{"formula": "Bi3SbI4", "sg": "Cm", "xc": "r2SCAN+rVV10", "volume [Å³/atom]": 40}
{"formula": "Al2LuPd", "sg": "Cmcm", "xc": "r²SCAN", "net magnetization [Bohr magnetons per atom]": 0.0}
{"formula": "As2F7La3Mn2", "sg": "Amm2", "xc": "r2SCAN+U", "calculated lowest direct bandgap [eV]": 1.61}
{"formula": "ScNiSi", "sg": "P-62m", "xc": "r²SCAN", "calculated density [g/cm3]": 5.04, "cohesion energy [eV/atom]": 5.25, "density of states at the Fermi level [per eV per atom]": 0.338}
{"formula": "LiPO3", "sg": "Aem2", "xc": "r²SCAN", "net magnetization [Bohr magnetons per atom]": 0.0}
{"formula": "AgLi2Sb", "sg": "F-43m", "xc": "r2SCAN+rVV10", "volume [Å³/atom]": 18, "measured": "volume 17.83 Å³/atom (diffraction)"}
{"formula": "TiNF", "sg": "I41md", "xc": "r²SCAN", "calculated band-gap energy [eV]": 2.0}
{"formula": "Cl3KV", "sg": "P-1", "xc": "r2SCAN+rVV10", "volume [Å³/atom]": 24}
{"formula": "Ni2S5", "sg": "P21", "xc": "GGA-PBE", "volume [Å³/atom]": 26}
{"formula": "Cl2CrNa", "sg": "P2/c", "xc": "r2SCAN+rVV10", "maximum local magnetic moment [μB]": 3.66, "saturation magnetisation μ_0M_s [T]": 0.00, "energy advantage of parallel spin alignment over the best alternative arrangement [meV per magnetic atom]": -158}
{"formula": "B6GdTiV", "sg": "Pmma", "xc": "GGA-PBE", "calculated density [g/cm3]": 6.16, "E_compound − E_competing phases [meV per atom]": 10, "cohesion energy [eV/atom]": 6.56, "density of states at the Fermi level [per eV per atom]": 0.17}
{"formula": "As3Cs2", "sg": "R-3c", "xc": "r2SCAN+rVV10", "net magnetization [Bohr magnetons per atom]": 0.0}
{"formula": "Be4AlS5", "sg": "I-4", "xc": "r²SCAN", "net magnetization [Bohr magnetons per atom]": 0.0}
{"formula": "F4Li2Mn", "sg": "Cmmm", "xc": "GGA-PBE", "calculated density [g/cm3]": 2.94, "E_compound − E_competing phases [meV per atom]": 23, "cohesion energy [eV/atom]": 4.34}
{"formula": "Ba9O20Sr11", "sg": "R-3m", "xc": "GW (G0W0@r2SCAN)", "calculated band-gap energy [eV]": 4.7}
{"formula": "filled skutterudite CeRu4Sb12", "xc": "r²SCAN", "volume [Å³/atom]": 24}
{"formula": "BaBiCuS3", "sg": "Cmcm", "xc": "r2SCAN+rVV10", "formation energy per atom [eV/atom]": -1.1}
{"formula": "Li3Si", "sg": "Cm", "xc": "GGA-PBE", "calculated density [g/cm3]": 1.27, "cohesion energy [eV/atom]": 2.56, "density of states at the Fermi level [per eV per atom]": 0.22}
{"formula": "HRh3Ta", "sg": "Pm-3m", "xc": "GGA-PBE", "net magnetization [Bohr magnetons per atom]": 0.0}
{"formula": "Co2Pd2Tc", "sg": "P6_3/mmc", "xc": "r²SCAN", "maximum local magnetic moment [μB]": 1.97, "saturation magnetisation μ_0M_s [T]": 0.00, "unsigned degree of spin polarisation at EF [%]": 0.0, "energy advantage of parallel spin alignment over the best alternative arrangement [meV per magnetic atom]": -63}
{"formula": "Nb9Ti7", "sg": "P-43m", "xc": "r²SCAN", "formation energy per atom [eV/atom]": 0.0}
{"formula": "P4S5I2", "sg": "P1", "xc": "r2SCAN+rVV10", "net magnetization [Bohr magnetons per atom]": 0.0}
{"formula": "CoPtV", "sg": "Imm2", "xc": "r²SCAN", "volume [Å³/atom]": 13}
{"formula": "Mn5Ni3Zr4", "sg": "Amm2", "xc": "r²SCAN", "net magnetization [Bohr magnetons per atom]": 0.6}